Simulation summary

| Compound | Symmetry | observed | Theory | Remark | Result |
|---|---|---|---|---|---|
| MAX-phase Ti2GeC | - | a = 3.078, c = 12.934 Å (298 K) | DFT (r2SCAN) | - | unit cell dimension a 3.084 angstrom; unit-cell edge length c 12.912 angstrom |
| monoclinic CsBi4Te6 | C2/m | a = 51.92, b = 4.402, c = 14.512 Å (single crystal, 293 K, single-crystal X-ray diffraction, on the paper's own axes) | BLYP | it relaxed far from the starting structure | unit cell dimension a 54.688 angstrom; lattice parameter b 4.585 angstrom; unit-cell edge length c 15.365 angstrom; unit cell parameter beta 97.50 ° |
| weissbergite (TlSbS2) | P-1 | a = 6.123, b = 6.293, c = 11.838 Å (on the paper's own axes) | DFT (r2SCAN) | - | unit cell dimension a 6.241 angstrom; lattice parameter b 6.453 angstrom; angle between the b and c axes 101.19 °; unit cell parameter beta 97.36 °; unit-cell parameter γ 104.09 ° |
| rhombohedral Zn2SiO4 | R-3 | a = 13.94, c = 9.3 Å (willemite, 298 K) | optB88-vdW | - | unit cell dimension a 14.048 angstrom; unit-cell edge length c 9.372 angstrom |
| schreibersite (Fe3P) | - | a = 9.1, c = 4.45 Å (tetragonal) | r2SCAN+D3 | - | unit cell dimension a 9.067 angstrom; unit-cell edge length c 4.353 angstrom |
| orthorhombic Ca2CuO3 | Immm | a = 3.259, b = 3.779, c = 12.239 Å (diffraction, on the paper's own axes) | r2SCAN+D3 | - | unit cell dimension a 3.223 angstrom; lattice parameter b 3.760 angstrom; unit-cell edge length c 12.101 angstrom |
| monoclinic KCu3S2 | C2/m | a = 14.773, b = 3.946, c = 8.182 Å (single crystal, X-ray diffraction, on the paper's own axes) | BLYP | it relaxed far from the starting structure | unit cell dimension a 15.267 angstrom; lattice parameter b 4.011 angstrom; unit-cell edge length c 9.384 angstrom; unit cell parameter beta 120.60 ° |
| spinel CdCr2S4 | - | a = 10.247 Å (cubic spinel, 300 K, X-ray diffraction) | revTPSS | - | unit cell dimension a 10.270 angstrom |
| monoclinic Sr2CaWO6 | - | a = 5.77, b = 5.854 Å (powder X-ray diffraction, on the paper's own axes) | HSE06+D3 | - | unit cell dimension a 5.699 angstrom; lattice parameter b 5.819 angstrom; unit-cell edge length c 9.921 angstrom; unit cell parameter beta 125.19 ° |
| half-Heusler HfPtSn | - | a = 6.31 Å (diffraction) | rev-vdW-DF2 | - | unit cell dimension a 6.345 angstrom |
| aragonite CaCO3 | Pnma | a = 5.742, b = 4.963, c = 7.968 Å (diffraction, on the paper's own axes) | revPBE+D3 | - | unit cell dimension a 5.740 angstrom; lattice parameter b 4.997 angstrom; unit-cell edge length c 7.971 angstrom |
| pyrite-type ZnS2 | - | a = 5.954 Å | revTPSS | - | unit cell dimension a 5.943 angstrom |
| orthorhombic Ba2HgS5 | Pnma | a = 12.19, b = 8.677, c = 8.371 Å (293 K, diffraction, on the paper's own axes) | r2SCAN+rVV10 | - | unit cell dimension a 12.203 angstrom; lattice parameter b 8.611 angstrom; unit-cell edge length c 8.334 angstrom |
| antifluorite K2Te | - | a = 8.168 Å (antifluorite) | r2SCAN0 | - | unit cell dimension a 8.164 angstrom |
| cubic IrSn2 | Fm-3m | a = 6.34 Å (cF12) | hybrid DFT (HSE06) | - | unit cell dimension a 6.343 angstrom |
| orpiment (As2S3) | P21/c | a = 4.263, b = 9.606, c = 12.184 Å (monoclinic alpha (orpiment), 300 K, P21/c setting, synchrotron powder XRD, on the paper's own axes) | PBE0 | - | unit cell dimension a 4.672 angstrom; lattice parameter b 11.083 angstrom; unit-cell edge length c 12.066 angstrom; unit cell parameter beta 112.50 ° |